monoclinic BiSbTe₃ in P2₁/m by optB88-vdW -> bulk modulus B 29 GPa
manganese thiophosphate (MnPS₃), 2D slab by DFT-PBE (remark: not the ground state) -> a 6.086 Å, avg. NN distance rNN 2.163 Å, z_max − z_min of the atomic positions 3.243 Å
aluminium arsenide (AlAs), -1.5% biaxial strain in the (001) plane by DFT-PBE -> elastic strain energy 3.708 meV per atom, average of the two in-plane principal stresses (tension taken as positive) -1.681 GPa
cubic PbHfO3 in Pm-3m, at 6 GPa by DFT (LDA) -> computed energy gap 2.4 eV; vs observed: PbHfO3 (perovskite, Pbam) at ambient pressure: band gap 3.4 eV (optical measurement)
tetragonal GST-124 (GeSb₂Te₄) in I4̄m2 by rev-vdW-DF2 -> ΔEf 0.0 eV per atom; vs observed: GeSb2Te4 (layered tetradymite-like, R-3m): formation enthalpy -0.1172 eV/atom (298 K, silver-saturated, extrapolated from 455-505 K, EMF of galvanic cells)
rhombohedral MgCdSn₂O₆ in R3, +0.75% biaxial strain in the (10-10) plane by PBEsol+D3 -> electron effective mass m* 0.22 mₑ
orthorhombic Hf₂NbN₃ in Immm by LAK -> electronic DOS in a window of about ±0.2 eV centered on the Fermi energy 0.294 states/eV per atom
AgGaBr4, sheet by DFT-PBE -> electron effective mass m* 0.68 mₑ
orthorhombic V₂AgB₂ in Cmcm by DFT-PBE -> net magnetic moment μ 0.0 μ_B/atom
hexagonal W₂MoReS₈ in P6̄m2, +3% shear strain between [1-100] and [11-20] by optB88-vdW -> electronic DOS in a window of about ±0.4 eV centered on the Fermi energy 0.277 states/eV per atom
trigonal Al₃As₂Sb in P3m1 by GW (G0W0@LDA) -> computed energy gap 1.2 eV
orthorhombic Sr₆Mn₃SnO₁₄ in Amm2 by PBE+U -> net magnetic moment μ 0.4 μ_B/atom